Simulation summary

NbHfN (space group P4/nmm, no. 129) by PET-OMat-S (machine-learned potential) → lowest ω_opt(Γ) (< 0 if imaginary) 116.8 cm^-1
rock-salt MgSe (space group Fm-3m, no. 225) by RPBE+D3+SOC → hole conductivity effective mass (directional harmonic mean) 0.352 mₑ
ordered ZnS0.5Se0.5 (space group P-4m2, no. 115), +3% biaxial strain in the (001) plane by Stillinger-Weber (force field) → E(ε) − E(0) 11.84 meV atom⁻¹, avg. in-plane stress (+ = tension) 2.917 GPa
AlCl3 (space group R-3c, no. 167) by DFT-PBEsol → mass per unit volume 2.774 g cm⁻³, mean distance to the closest neighbouring atom 2.334 Å, lattice parameter along the a axis 5.899 Å, c-axis length 15.89 Å, mean Cl-site bond distance (CN = 2) 2.334 Å [lab value: AlCl3 (C2/m): density 2.48 g/cm³ (298 K)]
Hf2CN (space group P-6m2, no. 187) by DFT-PBEsol → ΔH_f -1.31 eV per atom
HfOS (space group P2_13, no. 198) by hybrid DFT (HSE06) → calculated smallest valence-to-conduction band gap at the same k-point 4.764 eV
AlAs by DFT-PBEsol → Poisson's ratio (Voigt–Reuss–Hill average) 0.269, empirical-model Hv 5.977 GPa, polycrystalline longitudinal sound velocity 5.819 km/s, aggregate shear-wave velocity V_S 3.273 km/s, Debye temperature from elastic constants 381.8 K [lab value: Poisson's ratio 0.3 (zincblende), Knoop hardness 5 GPa, longitudinal speed of sound 5.7 km/s (approximate, derived from GaAs/AlAs superlattice line frequencies with elastic model, along growth axis, Raman folded acoustic phonons), Debye temperature 417 K (cubic, 300 K)]
SnCdSeTe (space group P3m1, no. 156) by PET-OMAD-S (machine-learned potential) (remark: without LO-TO splitting) → highest optical phonon frequency at Γ 148 cm^-1
rhombohedral TiBaO3 (space group R3m, no. 160), +1.5% uniaxial strain along [0001] by DFT (LDA) → E(ε) − E(0) 2.092 meV atom⁻¹, uniaxial stress (tension positive) 3.873 GPa
hexagonal diamond Sn by DFT-PBE → volume per atom 36.6 Å3/atom [lab value: Sn (I41/amd): volume 27.05 Å³/atom (diffraction)]
CdPb2S2Se (space group P-3m1, no. 164) by DFT-PBEsol → calculated smallest valence-to-conduction band gap at the same k-point 0.656 eV
zinc-blende BAs, +3.6% uniaxial strain along [111] by DFT-PBEsol → lowest ω_opt(Γ) (< 0 if imaginary) 645.6 cm^-1, orientation-averaged phonon thermal conductivity at 300 K 1050 W/m·K, lattice contribution to the thermal conductivity normal to the c axis at 300 K 1074 W/m·K, phonon thermal conductivity along the c-axis at 300 K 999.8 W/m·K, isotopically pure lattice thermal conductivity κ_pure at 300 K, averaged over x, y and z 1199 W/m·K [lab value: unstrained BAs (zincblende, F-43m): thermal conductivity 1300 W/(m K) (single crystal, 298 K), thermal conductivity 1180 W/(m K) (single crystal, 298 K, isotopically pure 11B, highest of many spots, time-domain thermoreflectance)]
AuAgS (space group Cmcm, no. 63) by DFT-PBEsol → aggregate shear-wave velocity V_S 1.186 km/s, Debye temperature from elastic constants 146.6 K
ordered Ga0.5Al0.5N (space group P3m1, no. 156), +1.2% biaxial strain in the (0001) plane by optB88-vdW → calculated smallest valence-to-conduction band gap at the same k-point 2.577 eV
AlTaWTi (space group F-43m, no. 216) by EAM (force field) → incompressibility 156 GPa
CsCl-type AlRh by DFT-PBEsol → resistivity ρ at 300 K 4.4 micro-ohm cm
hexagonal close-packed Y by DFT (r2SCAN) (remark: doubtful: the k-mesh, or the interpolation on it, may be too coarse) → average DOS within approximately ±0.2 eV of the Fermi level 1.765 states/eV per atom
calcite-type NaNO3, at 2.5 GPa by DFT-PBEsol → calculated bandgap energy 3.05 eV
Al2Ti (space group Fm-3m, no. 225) by PET-OMAD-S (machine-learned potential) → volume per atom 19.4 Å3/atom [lab value: Al2Ti (Cmmm): volume 16.09 Å³/atom (diffraction)]
zinc-blende BeS (space group F-43m, no. 216), +3% uniaxial strain along [111] by GW (G0W0 from PBE) → calculated bandgap energy 4.35 eV [lab value: unstrained BeS (F-43m): band gap 5.5 eV]
ordered In0.25Al0.75Sb0.5As0.5 (space group P-4m2, no. 115) by DFT-PBEsol → electron effective mass m* 0.08 mₑ
CdAg (space group Pm-3m, no. 221), +2.4% uniaxial strain along [111], other dimensions held by rev-vdW-DF2 → average DOS within approximately ±0.2 eV of the Fermi level 0.253 states/eV per atom, average band velocity magnitude at E_F 15.54 10⁵ m/s
NaNO2 (space group Imm2), +1% biaxial strain in the (010) plane, other dimensions held by DFT (LDA) (remark: doubtful) → hole conductivity effective mass (directional harmonic mean) 8.297 mₑ
ScInN2 (space group P-4m2), +1% biaxial strain in the (001) plane, other dimensions held by rSCAN → hole conductivity effective mass (directional harmonic mean) 1.168 mₑ, E(ε) − E(0) 2.534 meV atom⁻¹, avg. in-plane stress (+ = tension) 3.063 GPa
GaN, -1.5% biaxial strain in the (0001) plane by PET-MAD-S 1.6 (machine-learned potential) → E(ε) − E(0) 7.036 meV atom⁻¹, avg. in-plane stress (+ = tension) -6.754 GPa
hexagonal HfB2 by DFT-PBEsol → mass per unit volume 11.38 g cm⁻³, mean distance to the closest neighbouring atom 2.036 Å, lattice parameter along the a axis 3.128 Å, c-axis length 3.445 Å, mean Hf-site bond distance (CN = 12) 2.496 Å [lab value: density 11.2 g/cm³ (ceramic, bulk density), a = 3.141, c = 3.47 Å (ZrB2 type, hexagonal, X-ray diffraction)]
3R-GaCuO2 by DFT (r2SCAN) → ΔH_f -1.54 eV per atom
NaN3 (space group R-3m, no. 166), at 10 GPa by DFT (r2SCAN) → relative volume variation -19.69 %
CaCN2 (space group R-3m, no. 166), +1.6% biaxial strain in the (0001) plane, other dimensions held by DFT-PBE → electron effective mass m* 0.63 mₑ
hexagonal LaCl3 (space group P63/m), -3% biaxial strain in the (0001) plane by DFT (LDA) → calculated bandgap energy 4.51 eV [lab value: unstrained LaCl3 (P63/m): optical gap 6.53 eV (10 K, luminescence excitation spectrum)]
HfS2 (space group P21/c) by PET-OMAD-S (machine-learned potential) (remark: without LO-TO splitting) → highest optical phonon frequency at Γ 391 cm^-1 [lab value: HfS2 (1T, P-3m1): highest zone-centre phonon 340.2 cm⁻¹ (300 K, Raman scattering)]
Mg2Si (space group Fm-3m, no. 225), -1.6% uniaxial strain along [111] by B3LYP (remark: doubtful: the step to a band edge, which was taken from another method's bands, may not hold here) → calculated smallest valence-to-conduction band gap at the same k-point 3.050 eV [lab value: unstrained Mg2Si (Fm-3m): smallest direct gap 2.17 eV]